orthorhombic ScCuBaS<sub>3</sub> [#63] / r²SCAN / average volume per atom: 21.4 Å³ per atom
Mn2Cu3Ga [R-3m] / r²SCAN / average volume per atom: 13.3 Å³ per atom
trigonal Pt<sub>3</sub>Se<sub>2</sub> [#164] / r²SCAN+rVV10 / average volume per atom: 26.2 Å³ per atom
wurtzite MgSe / r²SCAN+rVV10 / average volume per atom: 26.1 Å³ per atom
hexagonal CaAs [#194], non-spin-polarized / r²SCAN / average volume per atom: 26.3 Å³ per atom; vs expt.: CaAs (P-62m): volume 26.39 Å³/atom (diffraction)
orthorhombic BeTi<sub>4</sub>N<sub>2</sub> [#63] / r²SCAN / average volume per atom: 11.6 Å³ per atom
monoclinic HgCu<sub>2</sub>O<sub>3</sub> [#15] / r²SCAN / average volume per atom: 12.2 Å³ per atom
Mg2(SO4)S [C2/m] / r²SCAN+rVV10 / average volume per atom: 13.3 Å³ per atom
Sr2Ta4H13 [F-43m] / r²SCAN / average volume per atom: 9.6 Å³ per atom
DyMn3Si [#129] / r²SCAN / average volume per atom: 17.5 Å³ per atom
orthorhombic Hf<sub>3</sub>Si<sub>5</sub> [#63] / r²SCAN / average volume per atom: 16.4 Å³ per atom
tetragonal Nb<sub>2</sub>Ba<sub>3</sub>O<sub>7</sub> [#139] / r²SCAN / average volume per atom: 15.1 Å³ per atom